According to PBEsol, Ti4GePN2 (space group P-6m2) has an atomic volume of 12.2 A^3/atom.

At the EAM (force field) level, the Ta-W-Ti compound Ta2WTi3 (space group Amm2) shows an atomic volume of 17.5 A^3/atom.

At the r2SCAN level, gallium niobate (GaNbO4) (space group C2/m) shows an atomic volume of 12.4 A^3/atom. As measured, GaNbO4 (C2) has a volume of 12.59 Å³/atom (diffraction).

According to PBEsol, Ta4SiC (space group P2/m) has an atomic volume of 15.7 A^3/atom.

At the LDA level, the cadmium germanide CdGe2 (space group R-3m) shows an atomic volume of 21.4 A^3/atom.

At the r2SCAN level, the cesium cadmium antimonide CsCdSb (space group P4/nmm) shows an atomic volume of 37.1 A^3/atom.

According to MACE-MPA-0 (machine-learned potential), the cadmium zinc tin arsenide CdZnSn2As4 (space group I-4) (6 GPa) has an atomic volume of 25.5 A^3/atom.

At the r2SCAN-L level, the Ti-Ta-Al compound Ti2TaAl3 (space group Pmmm) shows an atomic volume of 16.1 A^3/atom.

According to PBEsol, the lanthanum platinum oxide La2PtO2 (space group I4/mmm) has an atomic volume of 19.3 A^3/atom.

According to r2SCAN, the Ni-In-Sn compound Ni2InSn (space group P6_3/mmc) has an atomic volume of 15.9 A^3/atom.

At the r2SCAN-L level, the hafnium nickel phosphide HfNiP (space group P-6m2) (+2.4% (0001) biaxial strain) shows an atomic volume of 14.7 A^3/atom.

According to PBEsol, MgLu2GeO6 (space group R3) has an atomic volume of 11.1 A^3/atom.

At the PBEsol level, titanium nitride (TiN) (space group P6_3/mmc) (initially wurtzite) shows an atomic volume of 10.9 A^3/atom. As measured, TiN (Fm-3m) has a volume of 9.51 Å³/atom (diffraction).

At the LAK level, Sc3Ir2Ga (space group P4/mmm) shows an atomic volume of 17.8 A^3/atom.

At the LAK level, Ti2InGa (space group P4/mmm) shows an atomic volume of 18.1 A^3/atom.

According to optPBE-vdW, the cesium sodium cadmium fluoride Cs2NaCdF6 (space group Fm-3m) (4 GPa) has an atomic volume of 17.0 A^3/atom.

According to PBEsol, Ga4NP2Sb (space group P3m1) has an atomic volume of 19.7 A^3/atom.

At the PET-MAD-S 1.6 (machine-learned potential) level, LiCuAl2SeTe3 (space group P1) shows an atomic volume of 26.9 A^3/atom.

At the r2SCAN+rVV10 level, Co2FeGa (space group P4/mmm) shows an atomic volume of 11.4 A^3/atom. Experiment gives Co2FeGa (Fm-3m) a volume of 11.80 Å³/atom (diffraction).

At the PBEsol level, Nb2Mo2CN3 (space group P2/m) shows an atomic volume of 10.2 A^3/atom.

According to SevenNet-0+D3(BJ) (machine-learned potential), zirconium trisulfide (ZrS3) (space group P2_1/m) has an atomic volume of 20.0 A^3/atom.

According to PET-OMat-S (machine-learned potential), Hg2Mg4SeTe5 (space group P3m1) (uniaxial strain ε = -0.8% along [11-20]) has an atomic volume of 34.1 A^3/atom.

According to PBEsol, TiRhCu (space group C2/c) (+4.5% biaxial strain in the (010) plane) has an atomic volume of 14.4 A^3/atom.

At the LDA level, SrHN (space group I4mm) shows an atomic volume of 13.5 A^3/atom.